SSiSr₃ (space group P3m1, #156) was studied in r²SCAN, where its enthalpy of formation equals -0.9 eV per atom. ordered MgGe₀.₅Si₀.₅O₃ (space group Cc, #9) was studied in PBE+D3 (remark: doubtful: it includes the strain energy of another functional's geometry), where its enthalpy of formation equals -2.5 eV per atom. Within PBE, β-InSe (space group P63/mmc) (remark: doubtful: it includes the strain energy of another functional's geometry) is found to have an enthalpy of formation of -0.5 eV per atom. As measured, InSe (R3m) has a formation enthalpy of -118 kJ/mol (at 298 K). Within vdW-DF-cx, SrPbRu2O6 (space group I-42m) (remark: doubtful: it includes the strain energy of another functional's geometry) is found to have an enthalpy of formation of -1.6 eV per atom. Within PET-MAD-S 1.6 (machine-learned potential), Cd₃PtSe₃Te (space group P4/mmm, #123) is found to have an enthalpy of formation of -0.4 eV per atom. Within MACE-MPA-0 (machine-learned potential), BiInO₂ (space group P4mm, #99) is found to have an enthalpy of formation of -1.2 eV per atom. HfWO4 (space group P4/mmm) was studied in r²SCAN (remark: doubtful: it includes the strain energy of another functional's geometry), where its enthalpy of formation equals -2.7 eV per atom. GeIrPtSi (space group Pmn2₁, #31) was studied in PBEsol, where its enthalpy of formation equals -0.6 eV per atom. Within PET-OMAD-S (machine-learned potential), CNNbZr (space group P4/mmm, #123) is found to have an enthalpy of formation of -1.2 eV per atom. Li4SrSe2F2 (space group P4/mmm) was studied in PBEsol+D3(BJ) (remark: doubtful: it includes the strain energy of another functional's geometry), where its enthalpy of formation equals -1.9 eV per atom. Within MACE-MPA-0 (machine-learned potential), BiCuO₂ (space group P3m1, #156) is found to have an enthalpy of formation of -0.7 eV per atom. Within PBE, MnW (space group Cmmm, #65) is found to have an enthalpy of formation of 0.1 eV per atom. CrHf₂N₄Ti (space group P2/m, #10) was studied in r²SCAN, where its enthalpy of formation equals -1.6 eV per atom. 19H-silicon carbide was studied in PBE, where its enthalpy of formation equals -0.3 eV per atom. In the lab, SiC (phase not stated) shows a formation enthalpy of -65.3 kJ/mol (298 K). GeMn₂Nb₉Ni₂ (space group I4/mcm, #140) was studied in PBE, where its enthalpy of formation equals -0.2 eV per atom. Within PBEsol, C₅GeSi₅Sn (space group Cm, #8) is found to have an enthalpy of formation of 0.2 eV per atom. LiNbO3-type lithium tantalate was studied in RPBE (remark: doubtful: it includes the strain energy of another functional's geometry), where its enthalpy of formation equals -2.5 eV per atom. Experimentally, LiTaO3 (R3c) has a formation enthalpy of -1419.2 kJ/mol (hexagonal, 298 K). Na6TaNbO16 (space group C2) was studied in LDA (remark: doubtful: it includes the strain energy of another functional's geometry), where its enthalpy of formation equals -1.7 eV per atom. Within MACE-MPA-0 (machine-learned potential), AlO₆Sc₃ (space group Cm, #8) is found to have an enthalpy of formation of -3.5 eV per atom. Within r²SCAN+D3(BJ), AlB5N3P3 (space group Amm2) is found to have an enthalpy of formation of 0.0 eV per atom. Ga4TeSe2S (space group P3m1) was studied in SevenNet-l3i5+D3(BJ) (machine-learned potential), where its enthalpy of formation equals -0.5 eV per atom. Within PET-OMAD-S (machine-learned potential), B₂GaN₃ (space group Imm2, #44) is found to have an enthalpy of formation of -0.9 eV per atom. Al₃As₂BN₂ (space group Pmm2, #25) was studied in LDA (remark: doubtful: it includes the strain energy of another functional's geometry), where its enthalpy of formation equals -0.5 eV per atom. Within PBE, ordered Sn₀.₅Si₀.₅O₂ (space group C222₁, #20) is found to have an enthalpy of formation of -2.0 eV per atom.